First-principles data

- CdI2-type PtSe2, nanosheet, 1L nanosheet: PBEsol EA 4.36 eV
- As1 In2 N1 (R3m), neutral In vacancy defect (3-fold site), 52-atom supercell, referenced to the pure elements: PBE (remark: doubtful: it includes the strain energy of another functional's geometry) ΔE_f 1.71 eV
- hydrophilite (CaCl2), (010) face, 6.5 Å thick: HSE06@PBE theoretical bandgap energy 6.69 eV [experimental value: bulk CaCl2 (Pnnm): band gap 10.5 eV (single crystal, XPS and quantum yield)]
- Co1 Ni1 Si2 (P21), (001) face, 13.3 Å thick: revPBE work function Φ 4.54 eV
- Ca3MgTe8 (R-3): r²SCAN (remark: doubtful) harmonic mean of the directional hole effective masses 1.323 mₑ
- Au1 Co1 Hf2 Sn2 (R3m): MACE-MPA-0 (machine-learned potential) formation energy from the elements -0.47 eV atom⁻¹
- Y2PN (P4/mmm): r²SCAN θ_D from elastic constants 510.4 K
- Bi2 S1 Sb2 Se1 Te4 (Cm), nanosheet, 2-layer-thick film: PBE+D3(BJ) electron band mass 0.11 mₑ
- demicheleite-(Br) (BiSBr) (Pnma): PBE+D3(BJ) formation energy from the elements -0.73 eV atom⁻¹ [experimental value: formation enthalpy -168.2 kJ/mol (powder, 298 K, decomposition pressure measurements)]
- Al2 As1 Ga2 P3 (Pm): HSE06@PBE theoretical bandgap energy 1.97 eV
- ThSb2 (P4/nmm), (100) surface, 10.9 Å film: r²SCAN surface formation energy 1.07 J m⁻²
- Al1 As1 Ga1 Sb1 (P3m1): LDA (remark: doubtful: it includes the strain energy of another functional's geometry) formation energy from the elements -0.17 eV atom⁻¹
- As2 Ga1 In2 Sb1 (Imm2), (100) face, 6.5 Å thick: HSE03 EA 4.37 eV
- NiAs-type AuSn, (11-20) face, 8.6 Å thick: LDA surface formation energy 0.87 J m⁻²
- anti-NiAs-type NbN, C-for-N substitution, 1/18 substitution: LDA density of states within about 0.4 eV of the Fermi energy 0.242 states/eV per atom
- HfTiO4 (C2/m), (001) surface, 19.4 Å film: PBEsol surface formation energy 0.61 J m⁻²
- MnVO4 (Pmn21): PBE density of states within about 0.4 eV of the Fermi energy 0.334 states/eV per atom, spin polarization near E_F 75.28 %, largest atomic spin magnetic moment 2.471 μB
- Ag1 Cl6 Cs2 Ga1 (P-3m1): PBE theoretical bandgap energy 2.30 eV
- Au1 Br1, Se-for-Br substitution in a sheet, 1/18 substitution: HSE06 E_vac − E_VBM 5.76 eV
- Si2CGe (P3m1), P substituting for Ge, 1 in 9: PET-OMAD-S (machine-learned potential) energy of substitution -0.96 eV
- Ga2 S2 Te1 (P1): PET-OMAD-S (machine-learned potential) volume 25.3 Å³/atom
- Br3 Fe1 (R-3), (0001) biaxial strain, ε_∥ = -2.4%: AM05+U largest atomic spin magnetic moment 4.074 μB [experimental value: unstrained Br3 Fe1 (R-3): ordered moment 4.9 μB (single crystal, for Fe, 4.8 K, single-crystal neutron diffraction)]
- Mn1 Pd1 (Pm-3m), neutral Pd vacancy defect, Mn-rich environment, 32 atoms per supercell: LDA ΔE_f 1.94 eV
- MgPbO3 (R3c), Ag substituting for Mg, 25% Ag: PBE net μ_spin per cell 1.048 μB, largest atomic spin magnetic moment 0.452 μB